Formula; Space group; Case; Functional; Remark; Bulk modulus [GPa]; expt.
NiPtSi; Pm, No. 6; -; MACE-MPA-0 (machine-learned potential); -; 184; -
rock-salt SnTe; Fm3̄m, No. 225; -; DFT-LDA; -; 49; bulk modulus 43.5 GPa (cubic, 300 K)
Hg₂SeTe; P4̄m2, No. 115; on the lattice of Cd2SeTe; GGA-PBE; -; 43; -
NiCoSi; F4̄3m, No. 216; -; SevenNet-l3i5 (machine-learned potential); -; 177; -
cubic SrZrO3; Pm-3m; -; rigid-ion Morse (force field); -; 182; SrZrO3 (Pnma): bulk modulus 157 GPa (powder, quoted from McKnight et al. and Knight and Bull)
NbTaP₂; Imm2, No. 44; -; PET-MAD-S 1.6 (machine-learned potential); -; 170; -
GaP; R3̄m, No. 166; -; GFN1-xTB (tight binding); -; 59; GaP (cubic, F-43m): bulk modulus 89 GPa
hexagonal close-packed Zn; -; -; GGA-PBEsol; -; 85; bulk modulus 59.8 GPa (hcp, isothermal)
hexagonal-diamond Ge; P6₃/mmc, No. 194; -; GGA-PBE; -; 60; Ge (Fd-3m): bulk modulus 75.2 GPa (single crystal, 298 K, from single-crystal stiffnesses)
fcc Cu; -; -; DFT-LDA; -; 200; bulk modulus 133 GPa (fcc)
NiPdPtFe; Pmmm, No. 47; -; EAM (force field); -; 194; -
ZnHg₄S₂Se₃; Imm2, No. 44; -; PET-OMat-S+D3(BJ) (machine-learned potential); -; 52; -
SnGe2S3; P3m1; -; SevenNet-l3i5 (machine-learned potential); doubtful: it relaxed to a cell whose proportions differ from the given one's by over 8%; 25; -
Zn₂PdTi; P4/mmm, No. 123; -; SevenNet-0 (machine-learned potential); doubtful: it relaxed to a cell whose proportions differ from the given one's by over 8%; 137; -
Ge₄S₇Se; R3m, No. 160; -; GGA-PBE; -; 49; -
ZnHgCd₂Te₄; P3m1, No. 156; P3m1 order with 30% unlike pairs; Stillinger-Weber (force field); -; 46; -
rock-salt TiN; Fm3̄m, No. 225; -; GGA-PBE; -; 279; bulk modulus 277 GPa
NiSi₂; Fm3̄m, No. 225; -; GGA-PBEsol; -; 157; -
Ge5Si7; Cm; -; PET-MAD-S 1.6 (machine-learned potential); -; 80; -
Bi₂AlIn; R3m, No. 160; -; PBE+D3; -; 39; -
In₂ZnS₄; I4̄, No. 82; -; PBE+D3; -; 41; -
Zn₈Mn₄La; I4/mmm, No. 139; -; PET-OMat-S (machine-learned potential); -; 26; -
Pt₄RuMoSi₆; Pm, No. 6; -; PET-OMat-S (machine-learned potential); -; 184; -
Ni₂FeCr; Pmmm, No. 47; -; MEAM (force field); -; 186; -